DFT results

Crystal	Space group	Case	Theory	Result	experiment
LaTaO$_4$ (lanthanum orthotantalate)	P2/c	-	r²SCAN	cell volume per atom 14 Å³/atom	LaTaO4 (Cmc21): volume = 13.63 Å³/atom (diffraction)
ZrSnO4	Pmn21	-	r²SCAN	crystallographic density D$_x$ 6.07 g/cm3; cohesive energy E$_c$ 6.16 eV per atom	-
In4S3	C2/m	temperature: 900, bands: hse06, carriers: holes, doping: 19	strained cells' levels (r2SCAN, without spin-orbit coupling)	hole deformation potential 1.2 eV	-
Zr$_3$O$_4$	P-4m2	-	r²SCAN	cell volume per atom 12 Å³/atom	-
Zr$_2$Sc	P6$_3$/mmc	-	r²SCAN	compression modulus 76 GPa	-
Hf$_4$In$_2$Na$_3$N$_8$F	R-3m	-	HSE06	HSE06 lattice thermal conductivity in the a direction at room temperature from the phonon BTE 12.84 W m⁻¹ K⁻¹; phononic thermal conductivity κ$_{ph}$ parallel to the crystallographic b axis at room temperature from the BTE at the HSE06 level 12.84 W m⁻¹ K⁻¹; lattice part of the thermal conductivity parallel to c at room temperature (Boltzmann transport theory, HSE06 hybrid DFT) 1.78 W m⁻¹ K⁻¹; phonon MFP at 50% of cumulative κ$_L$ at room temperature from the HSE06 Boltzmann transport equation 18.3 nm; isotropic average of κ$_l$ at room temperature in the absence of isotopic disorder (HSE06 Boltzmann transport calculation) 9.20 W m⁻¹ K⁻¹; proportion of heat-carrying phonon scattering due to 4-phonon interactions at room temperature (Peierls-Boltzmann equation, HSE06 hybrid functional) 11.5 %	-
AgCu3O2	R-3m	temperature: 600, bands: hse06, carriers: holes, doping: 19	r2SCAN's bands fitted to HSE06's (with spin-orbit coupling)	HSE06+SOC band gap of the bands used 1.82 eV	-
Sc$_2$LuNdO$_6$	Ibca	-	HSE06	phonon thermal conductivity in the direction of highest conductivity at room temperature from HSE06 Boltzmann transport calculations 3.26 W m⁻¹ K⁻¹	-
(1 0 1)-oriented LiAgInAlSe4 surface	I-4	-	r2SCAN+rVV10	surface energy 0.5 J/m²	-
Ni11GaGe4Si2O24	P-3m1	-	r²SCAN	formation energy -1.6 eV per atom	-
Rb2Si2O5	C2/c	-	GGA-PBEsol	crystallographic density D$_x$ 3.36 g/cm3; formation energy ΔE$_{cp}$ relative to the most competing phases 17 meV per atom	Rb2Si2O5 (amorphous): density = 3.275 g/cm³
Al$_6$CoSi$_2$	P-62m	-	r²SCAN	shear modulus 69 GPa; modulus of elasticity in tension 169 GPa	-